DFT results

AuCu3Sn4 in P2/m, +1.5% biaxial strain in the (001) plane / PBEsol / length of lattice vector a 5.195 angstrom / length of lattice vector b 4.250 angstrom / unit cell dimension c 7.102 angstrom / crystal density 9.132 g cm⁻³ / mean nearest-neighbour distance 2.635 angstrom / distance from gold to the closest atom in its first coordination shell 2.598 angstrom
Sb4N5 in I4/m / PET-OMat-S (machine-learned potential) / minimum optical phonon frequency ω_min at the Γ point (imaginary modes negative) -157.3 1/cm
Ga7YP8 in P3m1 / RPBE / calculated direct band gap 1.029 eV
MgFeO2 in P4/mmm / PBEsol / crystal density 4.748 g cm⁻³ / mean nearest-neighbour distance 1.976 angstrom / length of lattice vector a 3.711 angstrom / unit cell dimension c 2.847 angstrom / average distance from the Mg site to its 8 nearest neighbors 2.339 angstrom
Sr2BiTaO6 in I4/m / MACE-MPA-0+D3(BJ) (machine-learned potential) / average volume per atom 15 Å³ per atom
face-centered cubic Pd / PBEsol / average volume per atom 15 Å³ per atom; vs lab value: volume = 14.75 Å³/atom (diffraction)
SnS2 in I-42d / PET-OMAD-S+D3(BJ) (machine-learned potential) / VRH shear modulus G 13.92 GPa / Hill-averaged Young's modulus 35.04 GPa / structural energy difference relative to the Fd-3m form 152.9 meV/atom
coesite (SiO2), +2.25% biaxial strain in the (001) plane, other dimensions held / r²SCAN / direction-averaged in-plane stress σ_ip (positive for tension) 5.765 GPa
CdZn4S5 in R3m / PBEsol / length of lattice vector a 3.837 angstrom / unit cell dimension c 47.54 angstrom / crystal density 4.391 g cm⁻³ / mean nearest-neighbour distance 2.334 angstrom
BaLaBiH8 in C2 / PBEsol+D3(BJ) / CBM effective mass 0.58 m_0
MgGe2ZrO5 in P3m1, +1.5% biaxial strain in the (0001) plane / rVV10 / average volume per atom 16 Å³ per atom
GaAlSb2 in Cm, +1.5% uniaxial strain along [010] / HSE06@PBE / calculated direct band gap 1.012 eV
SiGe in I212121 / HSE06@PBE / calculated energy gap 1.0 eV; vs lab value: Si0.5Ge0.5 (alloy, amorphous): optical gap = 1.45 eV (film, hydrogenated a-Si,Ge:H, about 50 at.% Ge, glow discharge, Tauc plot)
Si3C2Ge in P3m1, at 15 GPa / MACE-MPA-0 (machine-learned potential) / average volume per atom 12 Å³ per atom
BSbGaAl2As5 in R3m / PBEsol / crystal density 4.666 g cm⁻³ / mean nearest-neighbour distance 2.367 angstrom / length of lattice vector a 3.833 angstrom / unit cell dimension c 52.95 angstrom / average distance from the Sb site to its 4 nearest neighbors 2.817 angstrom
SnGeSe2 in Pmc21, -3% uniaxial strain along [100] / LDA / average volume per atom 23 Å³ per atom
AuSbS2 in P4mm / PBE+D3(BJ) / length of lattice vector a 4.888 angstrom / unit cell dimension c 3.604 angstrom / crystal density 7.383 g cm⁻³ / mean nearest-neighbour distance 2.512 angstrom / distance from antimony to the closest atom in its first coordination shell 2.694 angstrom / maximum distance from Sb to its first-shell neighbors 2.694 angstrom
Cu6Ir3Pt in P-6m2, at 6 GPa / LDA / average volume per atom 12 Å³ per atom
ScVGe4 in F222 / PBEsol / average volume per atom 16 Å³ per atom
KCuMnS2 in I-4m2 / PET-OMat-S (machine-learned potential) / E_f -0.7 eV per atom
Ru2NiAl3 in P-3m1 / WC / electronic density of states near the Fermi level (within about 0.2 eV) 0.239 states/eV per atom
Zn2Mn2SeTe3 in P3m1 / WC / average volume per atom 22 Å³ per atom
BaSn in Cmcm / PBE / calculated energy gap 0.0 eV
NaLiLa2Hf4O12 in P1, on the lattice of NaLiLa2Ti4O12 / HSE06 / calculated direct band gap 5.192 eV